DFT results

[r2SCAN meta-GGA] TaTi₂O₆ (P4₂/mnm, No. 136): V/N = 11.0 Å3/atom
[r2SCAN meta-GGA] Sn₂Pt₆Si (P6̄2m, No. 189): V/N = 16.5 Å3/atom
[HSEsol] CaSrP₂Se₆ (Pc, No. 7): V/N = 25.3 Å3/atom
[r2SCAN meta-GGA] Zr5RuSb2 (I4/mcm): V/N = 21.7 Å3/atom
[r²SCAN+U] B8 MnO: V/N = 10.8 Å3/atom [measured: MnO (Fm-3m): volume = 10.98 Å³/atom (diffraction)]
[r²SCAN+rVV10] RbAu2Br7 (C2): V/N = 33.0 Å3/atom
[HSEsol] CuRb₂SbBr₆ (Fm3̄m, No. 225): V/N = 31.2 Å3/atom
[r2SCAN meta-GGA] CuGd₂O₄ (I4/mmm, No. 139): V/N = 12.8 Å3/atom [measured: volume = 12.85 Å³/atom (diffraction)]
[r2SCAN meta-GGA] RhSbP (P2₁/c, No. 14): V/N = 18.5 Å3/atom
[r2SCAN meta-GGA] LuSc₃B₄O₁₂ (R32, No. 155): V/N = 10.7 Å3/atom
[r2SCAN meta-GGA] Fe₂KAsO₅ (R3, No. 146): V/N = 14.2 Å3/atom
[r2SCAN meta-GGA] Cr₅Fe₃O₁₂ (R3, No. 146): V/N = 9.8 Å3/atom
[HSE06 hybrid DFT] TaLaBa₂O₆ (P2₁, No. 4): V/N = 16.4 Å3/atom
[r²SCAN+rVV10] MnO(OH)·2H₂O (P2₁, No. 4): V/N = 7.2 Å3/atom
[r2SCAN meta-GGA] Be₂Os₃V₃ (R32, No. 155): V/N = 12.3 Å3/atom
[r2SCAN meta-GGA] NpCaF₆ (P6̄m2, No. 187): V/N = 12.3 Å3/atom